compound & space group & case & method & result & measured \\
\hline
Nb-W-Mo compound NbW₂Mo₃ & No. 35 & - & r2SCAN meta-GGA & lattice constant a 3.177 Å; b-axis length 4.505 Å; cell length c 13.51 Å; density 12.86 g cm⁻³; mean distance to the closest neighbouring atom 2.728 Å; minimum first-shell distance around Mo 2.709 Å & - \\
inverse spinel magnesium gallium oxide & No. 74 & uniaxially strained by -2.4% along [010] & GGA-PBEsol & theoretical bandgap energy 2.73 eV & - \\
Mn-Fe-Pt-Ni compound MnFePtNi₉ & No. 38 & - & SevenNet-0 (machine-learned potential) & lowest optical phonon frequency at Γ (imaginary shown as negative) 66.28 cm-1 & - \\
Ca2ZrTiO6 & I4/m & - & GGA-PBEsol & lowest optical phonon frequency at Γ (imaginary shown as negative) -141.4 cm-1; average high-frequency dielectric constant 5.410; n∞ (orientational average) 2.326; signed birefringence (nε − nω) 0.026 & - \\
AuCrO₂ (gold chromium oxide) & No. 12 & - & HSE06 hybrid DFT & highest spin magnetic moment among all atomic sites 2.846 μ_B & - \\
ZnGeN₂ (zinc germanium dinitride) & No. 160 & under an applied pressure of 5 GPa & PET-OMat-S (machine-learned potential) & V/N 11.6 Å³/atom & ZnGeN2 (Pna21) at ambient pressure: volume = 11.40 Å³/atom (diffraction) \\
Sn₂GeTe₃ & No. 164 & +2.4% [11̄00]/[0001] shear strain & optB88-vdW & theoretical bandgap energy 0.31 eV & - \\
Ti-Co compound TiCo₂ & No. 194 & - & GGA-PBE & E_f -0.31 eV atom⁻¹ & - \\
InGaAl₂O₆ (indium gallium aluminum oxide) & No. 8 & - & DFT-LDA & lattice constant a 10.77 Å; b-axis length 3.172 Å; cell length c 6.559 Å; density 5.194 g cm⁻³; mean distance to the closest neighbouring atom 1.845 Å; β (conventional cell) 107.4 degrees & - \\
LuYAl₂O₆ (lutetium yttrium aluminum oxide) & No. 121 & - & SevenNet-0+D3(BJ) (machine-learned potential) & lowest optical phonon frequency at Γ (imaginary shown as negative) -174.0 cm-1 & - \\
Ti-Mo-Ru-Co compound TiMoRu₃Co₃ & No. 99 & under an applied pressure of 4 GPa & r2SCAN meta-GGA & V/N 12.5 Å³/atom & - \\
Rh-Co-Ni compound RhCo₄Ni₂ & No. 160 & -1.5% equibiaxial strain in (0001) & GGA-PBE & magnetic moment 1.25 μB per atom & - \\